DFT-r2SCAN run on BaHOCl (space group P63mc) finished: volume = 21.9 Å³ per atom
PET-OMat-S (machine-learned potential) run on Ta2WTi (space group P4/mmm) finished: volume = 17.4 Å³ per atom
rev-vdW-DF2 run on SSeZr (space group P2/m, no. 10) finished: volume = 23.8 Å³ per atom
DFT-r2SCAN run on Pd2AlCu (space group Pmma), 2 + 2 superlattice finished: volume = 13.6 Å³ per atom
DFT-HSE06 run on rhombohedral BaTiO3 (space group R3m) finished: volume = 12.9 Å³ per atom; vs experiment: volume 12.84 Å³/atom (diffraction)
SevenNet-l3i5 (machine-learned potential) run on HfTiFe8Zn2 intermetallic (space group P-4m2, no. 115), 2/2 SL finished: volume = 12.6 Å³ per atom
SevenNet-l3i5 (machine-learned potential) run on Cu2AlGaO4 (space group P2/c), 2 + 2 superlattice finished: volume = 10.8 Å³ per atom
DFT-r2SCAN run on TiNb intermetallic (space group P-3m1, no. 164), 4/4 SL finished: volume = 17.9 Å³ per atom
MACE-MPA-0 (machine-learned potential) run on GaInO2P2Zn2 (space group Pm, no. 6), 1/1 SL finished: volume = 17.2 Å³ per atom
PET-OMAD-S+D3(BJ) (machine-learned potential) run on Ca4SeSr2Te5 (space group C2/m, no. 12) finished: volume = 30.1 Å³ per atom
PET-OMat-S (machine-learned potential) run on TaRu2In (space group Fm-3m) finished: volume = 16.2 Å³ per atom
OFR2 run on MoW intermetallic (space group P4/mmm, no. 123), 3/3 SL finished: volume = 15.6 Å³ per atom
r²SCAN-L run on CrMoP2 (chromium molybdenum phosphide) (space group P-3m1, no. 164), 3/3 SL finished: volume = 13.5 Å³ per atom
r²SCAN+SOC run on YSi3 (yttrium silicide) (space group Cmcm, no. 63) finished: volume = 19.0 Å³ per atom
DFT-PBEsol run on BaCo2Fe2P4Sr (space group C222, no. 21), 2/2 SL finished: volume = 16.5 Å³ per atom
N12-SX run on alpha-Ta finished: volume = 18.6 Å³ per atom; vs experiment: volume 18.01 Å³/atom (diffraction)
PET-OMAD-S (machine-learned potential) run on TlSnBi intermetallic (space group P3m1, no. 156) finished: volume = 28.6 Å³ per atom
PBEsol+D3(BJ) run on AsCaH (space group R3m, no. 160) finished: volume = 17.4 Å³ per atom
DFT-PBEsol run on Pb2Sn4S4TeSe (space group Cm), 1 + 1 superlattice finished: volume = 27.5 Å³ per atom
PET-OMat-S (machine-learned potential) run on Ir3SiGe (space group P2/m), 1 + 1 superlattice finished: volume = 15.1 Å³ per atom
DFT-PBEsol run on LaCmBr3Cl3 (space group P-6, no. 174), 1/1 SL finished: volume = 26.9 Å³ per atom
DFT-r2SCAN run on CsRbAgCuTe2 (space group P-6m2), 2 + 2 superlattice finished: volume = 34.5 Å³ per atom
DFT (LDA) run on Ag2AuSn (space group P3m1) finished: volume = 18.4 Å³ per atom
DFT-r2SCAN run on RhAl2 (space group Fm-3m) finished: volume = 16.5 Å³ per atom